Computed values

With DFT-PBEsol, we obtain for GaZnZrHf (space group I4̄m2) an atomic volume of 17.7 Å^3/atom. Calculations on RuRhSn4 (space group I422) with SevenNet-0 (machine-learned potential) yield an atomic volume of 20.3 Å^3/atom. With r²SCAN0, we obtain for BiMgRbBr₆ (space group P312) an atomic volume of 37.5 Å^3/atom. Calculations on vanadium diantimonide (space group I4/mcm) (-3% biaxial strain in the (110) plane) with DFT-HSE06 yield an atomic volume of 18.7 Å^3/atom. Measurements on unstrained VSb2 (I4/mcm) find a volume of 20.18 Å³/atom (293 K, diffraction). With AM05, we obtain for ZrHfSi (space group P4/nmm) an atomic volume of 18.6 Å^3/atom. With DFT-HSE06, we obtain for Zn₂Au₂La (space group Fmmm) an atomic volume of 21.2 Å^3/atom. Calculations on ZnLi₂GeTe₄ (space group I4̄2m) with PBEsol+U yield an atomic volume of 28.6 Å^3/atom. Calculations on ordered K₀.₄Na₀.₆H (space group C2/m) with DFT-HSE06 yield an atomic volume of 17.5 Å^3/atom. Calculations on IrLu (space group P6₃/mmc) with HISS (remark: doubtful: it relaxed to a cell whose proportions differ from the given one's by over 8%) yield an atomic volume of 21.3 Å^3/atom. Measurements on IrLu (Pm-3m) find a volume of 18.46 Å³/atom (diffraction). With DFT-PBEsol, we obtain for ZnPd₂Sc₂ (space group Immm) an atomic volume of 17.6 Å^3/atom. With PET-MAD-S 1.6 (machine-learned potential), we obtain for Cu₄LiRh (space group F4̄3m) an atomic volume of 12.5 Å^3/atom. With DFT-PBEsol, we obtain for ordered Rb₀.₅K₀.₅Te₀.₅Se₀.₅ (space group P3m1) an atomic volume of 39.0 Å^3/atom. With DFT-r2SCAN, we obtain for Ta3Zn (space group Pm-3n) an atomic volume of 17.0 Å^3/atom. Calculations on TiMnCu₂S₂Se₂ (space group Fmm2) with DFT-PBEsol (remark: not the ground state) yield an atomic volume of 20.0 Å^3/atom. Calculations on Ba₄AsBr₅ (space group Immm) with DFT-HSE06 yield an atomic volume of 40.9 Å^3/atom. With PET-OMat-S (machine-learned potential), we obtain for GaAlN2 (space group R3m) (+2% biaxial strain in the (10-10) plane) an atomic volume of 11.5 Å^3/atom. With DFT (LDA), we obtain for tungsten triselenide (space group Imma) an atomic volume of 22.4 Å^3/atom. Calculations on hexagonal barium bromide (+1.5% uniaxial strain along [1-100]) with TM yield an atomic volume of 33.4 Å^3/atom. In experiments on unstrained BaBr2 (Pnma), the volume is 33.90 Å³/atom (diffraction). With MEAM (force field), we obtain for platinum (space group Cmcm) (remark: doubtful) an atomic volume of 15.0 Å^3/atom. As measured, Pt (Fm-3m) has a volume of 15.08 Å³/atom (diffraction). Calculations on Au4Se4Br3Cl (space group P1) with DFT-r2SCAN yield an atomic volume of 28.8 Å^3/atom. Calculations on MgHg3S4 (space group P-43m) with DFT-HSE06 yield an atomic volume of 25.1 Å^3/atom. With r²SCAN+SOC, we obtain for GeS2 (space group P21) an atomic volume of 25.3 Å^3/atom. When GeS2 (I-42d) is measured, the volume is 22.88 Å³/atom (diffraction). With DFT-PBEsol, we obtain for AgCu7 (space group P4/mmm) an atomic volume of 12.0 Å^3/atom. Calculations on Al₃AsSb₂ (space group I4̄m2) (-1.2% biaxial strain in the (001) plane) with TPSS yield an atomic volume of 27.2 Å^3/atom.